Compound  Space group  System  Theory  Remark  Result  expt.
ScCu2InO4  P-3m1  +1% biaxial strain in the (0001) plane  r2SCAN  -  lowest zone-center optical phonon frequency (negative if imaginary) 43.23 cm-1  -
half-Heusler SnNiTi  -  (001) plane strained biaxially by +0.75%  PBE  without LO-TO splitting  top zone-centre optical mode 240 cm-1  unstrained SnNiTi (F-43m): highest zone-centre phonon = 255 cm⁻¹ (Raman spectroscopy)
Pd4Y3  R-3  -  PBE  -  N(E) within ~0.4 eV of E_F 0.523 states/eV per atom  -
Fe4Co3Pd  P4/mmm  -  PET-OMat-S (machine-learned potential)  -  compression modulus 172 GPa  -
InB3N4  Pmm2  -  PET-OMAD-S (machine-learned potential)  doubtful: it includes the strain energy of another functional's geometry  enthalpy of formation -0.14 eV/atom  -
ordered In0.75Ga0.25N  C2/m  -  PBEsol  -  calculated smallest valence-to-conduction band gap at the same k-point 0.955 eV  -
CoIrRu2  P3m1  (0001) plane strained biaxially by -1%  MACE-MPA-0 (machine-learned potential)  -  V/N 13.2 Å³ per atom  -
PtVTe4  P2/m  (001) plane strained biaxially by -1.2%  PBE  -  N(E) within ~0.2 eV of E_F 0.514 states/eV per atom; spin polarisation in the vicinity of the Fermi level 40.77 %; largest local spin magnetic moment μ_spin 2.042 μ_B  -
Fe  Fm-3m  -  r2SCAN  -  N(E) within ~0.2 eV of E_F 0.816 states/eV per atom; average v_F 4.368 10⁵ m/s; spin polarisation in the vicinity of the Fermi level -68.04 %  -
ordered Hf0.4Zr0.6O2  C2/m  -  PBE  doubtful  direction-averaged hole mass m_h (harmonic mean) 0.718 m_e  -
beta-tridymite SiO2  -  ε = +2.4% along [11-20], all other strain components zero  r2SCAN  -  energy relative to the unstrained structure 6.706 meV/atom; σ (uniaxial, tension positive) 5.642 GPa  -
Al2GaPAs2  Cm  -  PBEsol  -  speed of sound (longitudinal, polycrystalline) 5.899 km/s; v_t (polycrystal) 3.343 km/s; elastic Debye temperature θ_D 395.1 K  -
ordered Sn0.5Ge0.5  C2/m  +2.25% biaxial strain parallel to (001), zero out-of-plane strain  GFN1-xTB (tight binding)  -  energy relative to the unstrained structure 15.50 meV/atom; average in-plane stress (tensile positive) 5.173 GPa  -
CoSi  Pm-3m  in the unit cell of OsSi  LDA  -  N(E) within ~0.2 eV of E_F 0.930 states/eV per atom; spin polarisation in the vicinity of the Fermi level -50.25 %; largest local spin magnetic moment μ_spin 0.639 μ_B  -
Zr8C3N5  C2/m  ordered, space group C2/m, 29% unlike pairs  PBEsol  -  enthalpy of formation -1.58 eV/atom  -
NiIrSr2O6  I4/m  at p = 16 GPa  optB88-vdW  -  D(E_F) 0.593 states/eV per atom; spin polarisation in the vicinity of the Fermi level 4.52 %; largest local spin magnetic moment μ_spin 1.235 μ_B  -
TiZrHfSe6  -  two-dimensional (2D) nanosheet, +1.2% in-plane biaxial strain  PBEsol  -  energy relative to the unstrained structure 2.684 meV/atom; mean in-plane 2D stress (positive = tensile) 0.963 N/m  -
Zr2SnBaO6  Pmm2  (001) plane strained biaxially by +1%  r2SCAN  doubtful  direction-averaged hole mass m_h (harmonic mean) 2.049 m_e  -
NiPd  R-3m  (0001) plane strained biaxially by -1%  WC  -  N(E) within ~0.2 eV of E_F 1.588 states/eV per atom; average v_F 2.917 10⁵ m/s; spin polarisation in the vicinity of the Fermi level -77.73 %; largest local spin magnetic moment μ_spin 0.803 μ_B; energy relative to the unstrained structure 2.853 meV/atom; average in-plane stress (tensile positive) -3.541 GPa  -
Te  P3121  -  LDA  doubtful  relative energy vs. the C2/m polymorph -14.27 meV/atom  -
D03-ordered AlFe3  -  -  LDA  doubtful: the average over energy may be far from the value at the Fermi level itself, and can even change the other way  N(E) within ~0.2 eV of E_F 0.827 states/eV per atom; spin polarisation in the vicinity of the Fermi level -46.92 %  -
δ-NbN  -  -  optB88-vdW  doubtful  N(E) within ~0.2 eV of E_F 0.467 states/eV per atom  -
V2O5  C2/m  -  LDA  -  relative energy vs. the Pmmn polymorph 121.9 meV/atom  -
NiTiSi2  P4/mmm  (001) plane strained biaxially by +3%  PET-OMat-S (machine-learned potential)  without LO-TO splitting  top zone-centre optical mode 386 cm-1  -
Cu5AgPt2  Cmmm  (010) plane strained biaxially by +0.75%  PBEsol  -  cell parameter a 7.285 angstrom; cell parameter along the b axis 7.506 angstrom; unit-cell parameter c 3.817 angstrom; crystallographic density D_x 12.98 g/cm3; average nearest-neighbor distance 2.585 angstrom; shortest center-to-vertex distance in the Ag coordination polyhedron 2.615 angstrom  -
YNbSe4  Cmc21  at 1.5 GPa  PBE  -  calculated band-gap energy 0.00 eV  -
TaBaO3  Pm-3m  -  r2SCAN  -  polycrystalline Poisson's ratio ν (Hill average) 0.287; speed of sound (longitudinal, polycrystalline) 6.064 km/s; v_t (polycrystal) 3.312 km/s; elastic Debye temperature θ_D 459.1 K  -
Zr2VRu3Si3  Amm2  -  PBEsol  -  enthalpy of formation -0.81 eV/atom  -
WNbO4  Cmmm  -  PET-OMAD-S (machine-learned potential)  -  V/N 11.3 Å³ per atom  -
ordered Sn0.25Si0.75O2  C2  -  LDA  -  V/N 14.4 Å³ per atom  -
ordered In1.5Ga0.5NAs  Pmm2  -  PET-MAD-S 1.6 (machine-learned potential)  -  lowest zone-center optical phonon frequency (negative if imaginary) 49.40 cm-1  -
ordered IrNiSi0.5Ge1.5  Pm  -  PBEsol  -  shortest center-to-vertex distance in the Ge coordination polyhedron 2.363 angstrom; d_max from Ge to its first coordination shell 2.831 angstrom  -